Calculated properties

According to DFT-PBEsol, Au at a substitutional site (Au_Co) in α-cobalt (P6₃/mmc) (doped with 4.17% gold) has a lattice constant a of 2.476 Å, a unit-cell edge length c of 4.001 Å, an average distance from the dopant site to its 12 nearest neighbors of 2.532 Å and a lattice volume change on a per-atom basis of 2.813 %. At the revPBE+D3(BJ) level, a neutral Li interstitial defect (Liᵢ) in ordered Sn₀.₇₅Ge₀.₂₅O₂ (P2/m) (simulation box of 24 atoms) shows a calculated maximum gap around the Fermi energy of 0.676 eV and a calculated occupied-unoccupied gap of 0.000 eV. At the DFT-PBEsol level, Hg-site Ga (Ga_Hg) in KHgAs (P6₃/mmc) (substituted fraction x = 1/8) (remark: doubtful: the moment doesn't fit the electron count, so bands are partly filled on this k-mesh) shows a net spin magnetization integrated over the cell of 0.551 Bohr magnetons and a maximum atom-resolved spin moment of 0.047 Bohr magnetons. According to DFT (LDA), Ba₃Pb₇Ge₂ (C2/m) (remark: doubtful) has a mean density of states in a window of roughly ±0.4 eV centred on E_F of 0.478 states/eV per atom. According to DFT-PBEsol, PdNiGe₂ (Pmc2₁) has a formation energy per atom of -0.43 eV atom⁻¹. According to DFT (LDA), Mg substituting for Ag in chalcopyrite AgGaS2 (I-42d) (1 in 8) has a calculated maximum gap around the Fermi energy of 0.827 eV and a calculated occupied-unoccupied gap of 0.000 eV. In the lab, undoped AgGaS2 (I-42d) shows a band gap of 2.73 eV. According to optB88-vdW, a film, in (10-10) orientation, of platinum ditelluride (thickness ~14 Å, S replacing the outermost Te atoms) (remark: doubtful) has a mean density of states in a window of roughly ±0.2 eV centred on E_F of 0.489 states/eV per atom. At the DFT-PBE level, the B2 CoFe(110) surface (Pm-3m) (11.9-Å-thick slab) (remark: doubtful: it includes the strain energy of another functional's geometry) shows a surface energy per unit area of 2.25 J/m². At the PET-OMat-S (machine-learned potential) level, the D019 MoCo₃(10-10) surface (8.8-Å-thick slab) shows a surface energy per unit area of 2.82 J/m². At the DFT-PBEsol level, the TiNbGe₂Si₂(100) surface (C2) (4.3-Å-thick slab) shows a mean density of states in a window of roughly ±0.2 eV centred on E_F of 0.516 states/eV per atom. At the DFT-PBE level, the rock-salt barium telluride(110) surface (4.9-Å-thick slab) shows a surface energy per unit area of 0.45 J/m². At the PW91 level, a film, in (11-20) orientation, of ordered Ga₀.₆Al₀.₄Sb (thickness ≈ 9 Å, indexed as {110} in the underlying cubic cell, Bi substituted for the outermost Sb) shows a calculated E_gap of 0.60 eV. At the MACE-MPA-0 (machine-learned potential) level, Na₄Li₂MnCl₈ (I4/mmm) shows a formation energy per atom of -1.76 eV atom⁻¹. At the DFT-r2SCAN level, a neutral native O interstitial (Oᵢ) in potassium molybdate (Fd-3m) (28-atom supercell, elemental reference states) shows an E_f of 1.10 eV. At the DFT-r2SCAN level, MgNiO2 (R-3m) shows a maximum atom-resolved spin moment of 1.643 Bohr magnetons. At the AM05 level, a neutral Al monovacancy (V_Al) in ordered Nb₃Al₀.₅Ga₀.₅ (Pm-3) (32-atom supercell, elemental reference states) (remark: doubtful: it includes the strain energy of another functional's geometry) shows an E_f of 4.18 eV.